DFT results

Task: estimate the AM05 result for KP$_3$O$_8$ (space group No. 12).
Answer: V/N 12.7 A^3/atom

Task: estimate the DFT-PBEsol result for Ag2ZnSc2S5 (space group Cm).
Answer: V/N 22.4 A^3/atom

Task: estimate the DFT-PBEsol result for La$_3$CoO (space group No. 221).
Answer: V/N 23.3 A^3/atom

Q: What does DFT-PBEsol give for 2H-BaNiO3 (space group P63/mmc) (-2% biaxial strain in the (11-20) plane)?
A: The V/N is 12.6 A^3/atom.
Measurements on unstrained BaNiO3 (P63/mmc) find a volume of 13.20 Å³/atom (diffraction).

Task: estimate the SevenNet-l3i5 (machine-learned potential) result for Ta$_2$O$_5$ (tantalum(V) oxide) (space group No. 12) (-1.5% equibiaxial strain in (010)).
Answer: V/N 18.3 A^3/atom
Experimentally, unstrained Ta2O5 (Pmmm) has a volume of 12.73 Å³/atom (diffraction).

Q: What does DFT-r2SCAN give for BaGe$_6$ (space group No. 63)?
A: The V/N is 24.0 A^3/atom.
Experiment gives it a volume of 22.73 Å³/atom (293 K, diffraction).

Q: What does SevenNet-0 (machine-learned potential) give for Sn$_2$Si$_5$C$_6$Ge (space group No. 160) (at 5 GPa)?
A: The V/N is 12.9 A^3/atom.

Q: What does DFT-PBEsol give for Y$_2$Zr$_2$Rh$_3$ (space group No. 166) (+1% equibiaxial strain in (0001))?
A: The V/N is 20.7 A^3/atom.

Q: What does DFT-PBEsol give for CdZnTiSe$_4$ (space group No. 82)?
A: The V/N is 25.5 A^3/atom.

Task: estimate the DFT-HSE06 result for MgTa$_2$S$_4$ (space group No. 44).
Answer: V/N 18.1 A^3/atom

Task: estimate the DFT-r2SCAN result for Sc$_6$As$_4$TeS (space group No. 12).
Answer: V/N 20.8 A^3/atom

Q: What does DFT-PBEsol give for B$_6$Bi (space group No. 166)?
A: The V/N is 10.6 A^3/atom.

Q: What does DFT-r2SCAN give for NbW$_7$ (space group No. 123)?
A: The V/N is 16.2 A^3/atom.

Task: estimate the DFT-r2SCAN result for BaSrNi$_2$Sn$_2$ (space group No. 8) (+0.75% equibiaxial strain in (001)).
Answer: V/N 26.8 A^3/atom

Q: What does DFT-r2SCAN give for YNiPb$_2$ (space group No. 63)?
A: The V/N is 24.1 A^3/atom.

Task: estimate the DFT-PBEsol result for La2AlInO6 (space group R-3).
Answer: V/N 12.3 A^3/atom

Task: estimate the DFT-r2SCAN result for indium monotelluride-II (uniaxial [110] strain of -1%).
Answer: V/N 30.2 A^3/atom
In experiments on unstrained InTe (Fm-3m), the volume is 29.22 Å³/atom (diffraction).

Task: estimate the SevenNet-0 (machine-learned potential) result for Zr$_3$C (space group No. 182).
Answer: V/N 19.2 A^3/atom

Task: estimate the PET-OMat-S (machine-learned potential) result for FePd$_2$Ni (space group No. 139).
Answer: V/N 13.5 A^3/atom

Q: What does MACE-MPA-0 (machine-learned potential) give for TiWNbC$_3$ (space group No. 156)?
A: The V/N is 10.6 A^3/atom.

Q: What does DFT-r2SCAN give for AuCuO (space group No. 11) (+1% equibiaxial strain in (100))?
A: The V/N is 15.1 A^3/atom.

Q: What does PET-OMat-S (machine-learned potential) give for KSmSe2 (space group R-3m) (+1% uniaxial strain along [11-20])?
A: The V/N is 31.0 A^3/atom.

Task: estimate the LAK result for MgCdTe$_2$ (space group No. 38) (uniaxial [010] strain of +3%).
Answer: V/N 36.8 A^3/atom

Task: estimate the DFT-r2SCAN result for chalcopyrite copper aluminum sulfide (space group No. 122) (-2% equibiaxial strain in (110)).
Answer: V/N 17.9 A^3/atom
As measured, unstrained CuAlS2 (I-42d) has a volume of 18.57 Å³/atom (diffraction).